crystal, space group, case, method, volume [Å³/atom], experiment
Cd3ZnSeTe3, R3m, -0.75% biaxial strain in the (10-10) plane, DFT-PBEsol, 30.8, -
rhombohedral tantalum(IV) sulfide, "R-3m, #166", -, r²SCAN+rVV10, 19.9, TaS2 (Fmm2): volume = 35.06 Å³/atom (diffraction)
Ga3AlN3P, P3m1, -, LAK, 13.6, -
hexagonal Mg2 O3 Zn1, "P-6m2, #187", "biaxial ε_∥ = -1%, (0001) plane", PET-OMAD-S (machine-learned potential), 11.0, -
monoclinic Ag2 Pd1 Y3, "C2/m, #12", -, DFT-r2SCAN, 23.0, -
hexagonal Bi1 Cu1 Sn1, "P6_3mc, #186", at 1 gigapascals, PET-MAD-S 1.6 (machine-learned potential), 24.0, -
triclinic Ge4 O1 S7, "P1, #1", -, DFT-r2SCAN, 23.2, -
orthorhombic As1 Ca1 P3 Pd2, "Imm2, #44", "biaxial ε_∥ = +2.4%, (001) plane", PET-OMat-S (machine-learned potential), 20.8, -